First-principles data

With DFT-PBEsol, we obtain for SnCu2SiF12 (space group P-1, triclinic) a ΔEf of -2.29 eV per atom.
With DFT-r2SCAN, we obtain for Mo7Ni (space group P4/mmm, tetragonal) a mean density of states in a window of roughly ±0.2 eV centred on EF of 0.774 states/eV per atom.
Calculations on InIrS4 (space group P2/m, monoclinic) with RPA@r2SCAN yield a ΔEf of -0.55 eV per atom.
With SevenNet-0 (machine-learned potential), we obtain for HgZn5Ni8Ge2 (space group Cmmm, orthorhombic) (+0.8% isotropic strain within the (001) plane) a strain energy of 0.640 meV atom⁻¹ and a mean in-plane stress σ∥ (positive = tensile) of 1.028 GPa.
Calculations on NbCr2TiO8 (space group C222, orthorhombic) (4.5 GPa) with DFT-r2SCAN yield a lattice parameter a of 5.356 Å, a lattice parameter b of 9.375 Å, a unit-cell parameter c of 5.347 Å, a mass per unit volume of 4.610 g cm⁻³, a mean nearest-neighbor separation of 1.916 Å and a minimum first-shell distance around O of 1.888 Å.
Calculations on Pt4S5Te3 (space group Pm) with r2SCAN+D3(BJ) yield a lattice parameter a of 6.448 Å, a lattice parameter b of 3.740 Å, a unit-cell parameter c of 10.36 Å, a mass per unit volume of 8.798 g cm⁻³, a mean nearest-neighbor separation of 2.466 Å and a lattice angle β of the conventional cell of 91.48 °.
Calculations on PbSiOSe2 (space group P212121) with BLYP yield an orientationally averaged effective hole mass (harmonic average) of 0.995 mₑ.
Calculations on InMoNbC (space group P-3m1, trigonal) with MS0 yield a V/N of 15.0 A^3/atom.
With MACE-MPA-0 (machine-learned potential), we obtain for Mo5W4Ta (space group P4/mmm, tetragonal) an elastic modulus C44 of 108.9 GPa, a Poisson's ratio (Voigt–Reuss–Hill average) of 0.326, a longitudinal sound speed in the polycrystalline material of 5.937 km/s, a transverse wave speed cT in a polycrystalline solid of 3.019 km/s and a Debye temperature (elastic) of 399.3 K.
With PET-OMat-S+D3(BJ) (machine-learned potential), we obtain for Al2ZnS4 (space group P-3m1, trigonal) a V/N of 19.9 A^3/atom. In the lab, Al2ZnS4 (Fd-3m) shows a volume of 17.88 Å³/atom (diffraction).
With DFT-r2SCAN, we obtain for Cu2CoMo (space group P4/mmm, tetragonal) (remark: doubtful: it relaxed to a cell whose proportions differ from the given one's by over 8%) a V/N of 12.7 A^3/atom.
Calculations on GaPd8Ni2 (space group C2/m, monoclinic) with BEEF-vdW yield a mean density of states in a window of roughly ±0.4 eV centred on EF of 1.180 states/eV per atom, a DOS spin polarization near EF of -37.87 % and a highest spin magnetic moment among all atomic sites of 0.806 μB.